DFT results

DFT (PBE) run on F4MnNa (R-3) finished: volume = 15 Å³ per atom; vs measured: F4MnNa (P21/c): volume 12.81 Å³/atom (diffraction)
r2SCANh run on LaBiOSe2 (P4/nmm) finished: volume = 25 Å³ per atom
DFT (r2SCAN) run on Sb2O5 (Ima2) finished: volume = 17 Å³ per atom; vs measured: Sb2O5 (C2/c): volume 11.37 Å³/atom (diffraction)
DFT (r2SCAN) run on Fe6NiPd (R-3m) finished: volume = 12 Å³ per atom
DFT (PBE) run on AgMnO6Te (C2) finished: volume = 12 Å³ per atom
LAK run on K2P2Rb2Zn (R-3m) finished: volume = 36 Å³ per atom
DFT (r2SCAN) run on Nb2O6Sr (P-31m) finished: volume = 14 Å³ per atom; vs measured: Nb2O6Sr (P21/c): volume 13.18 Å³/atom (diffraction)
r2SCAN+rVV10 run on CoFe2Se4 (I-4) finished: volume = 23 Å³ per atom
r2SCAN+rVV10 run on N2NaV (C2/c) finished: volume = 18 Å³ per atom
PBE0 run on ordered Cs0.25Rb0.75Cl (Im-3m) finished: volume = 33 Å³ per atom
DFT (PBE) run on LiO3V (C2/c) finished: volume = 12 Å³ per atom
DFT (r2SCAN) run on double perovskite Ca2MnO6W finished: volume = 12 Å³ per atom
r2SCAN+U run on AlCoCrO4 (Imma) finished: volume = 10 Å³ per atom
DFT (r2SCAN) run on B4Ir4Ra (P42/n) finished: volume = 14 Å³ per atom
DFT (r2SCAN) run on OsPtSi2Th (P4/nmm) finished: volume = 18 Å³ per atom
DFT (r2SCAN) run on Cr2NiO6 (P42/mnm) finished: volume = 9 Å³ per atom
DFT (r2SCAN) run on Ca4CdMgSb4 (Cm) finished: volume = 30 Å³ per atom
r2SCAN+rVV10 run on LaO5SrTa (C2) finished: volume = 14 Å³ per atom
DFT (r2SCAN) run on TaTe3Tl (P63/mmc) finished: volume = 33 Å³ per atom
DFT (r2SCAN) run on Al2As2Cs2O7 (Imm2) finished: volume = 19 Å³ per atom
DFT (PBE) run on Ag2Cl4Pd (Cmce) finished: volume = 25 Å³ per atom; vs measured: volume 23.43 Å³/atom (diffraction)
r2SCANh run on Al3Li3S2Se4 (Pna21) finished: volume = 22 Å³ per atom
DFT (PBE) run on LaNiYZn3 (Cm) finished: volume = 20 Å³ per atom
r2SCAN+rVV10 run on K2ThF6 (P-62m) finished: volume = 15 Å³ per atom
DFT (r2SCAN) run on O6Sb2Tl (P-31m) finished: volume = 14 Å³ per atom
DFT (r2SCAN) run on AlBBaO4 (I-4) finished: volume = 14 Å³ per atom
r2SCAN+rVV10 run on LiP2RbSi (Cccm) finished: volume = 23 Å³ per atom
rev-vdW-DF2 run on C4H2S4 (P1) finished: volume = 15 Å³ per atom
r2SCAN+U+rVV10 run on Ca2FeO3Br (P4/nmm) finished: volume = 15 Å³ per atom
hybrid DFT (HSE06) run on Cu2S2Sr (P-3m1) finished: volume = 19 Å³ per atom
r2SCAN+U run on double perovskite NiO6RuY2 finished: volume = 11 Å³ per atom
hybrid DFT (HSE06) run on O4SbY (P2/c) finished: volume = 13 Å³ per atom